When Mn₂PtNi₉ in P-3m1, no. 164 is calculated with HSE06, the mean atomic volume is 12 Å³/atom.

When BaMg₂SeS₂ in Immm, no. 71 (-3% uniaxial strain along [001]) is calculated with optB88-vdW, the mean atomic volume is 25 Å³/atom.

When Pt₂AgAu₅ in I4/mmm, no. 139 (-1% uniaxial strain along [110]) is calculated with r2SCAN, the mean atomic volume is 17 Å³/atom.

When Cs₂K₂NaLi₃Te₄ in Fmm2, no. 42 is calculated with vdW-DF2, the mean atomic volume is 37 Å³/atom.

When Ta₂TiCo₉ in P-3m1, no. 164 is calculated with PBEsol, the mean atomic volume is 11 Å³/atom.

As measured, unstrained Ga2Se2Te (I41md) has a volume of 28.26 Å³/atom (diffraction). We ran r²SCANh on Ga₂Se₂Te in I4₁md, no. 109 (-3% biaxial strain in the (110) plane) and found that its mean atomic volume is 28 Å³/atom.

We ran MACE-MPA-0 (machine-learned potential) on Al4NSb3 in I-42m (+4.5% uniaxial strain along [110]) and found that its mean atomic volume is 24 Å³/atom.

When AuAg3In2 in Pm is calculated with LDA, the mean atomic volume is 18 Å³/atom.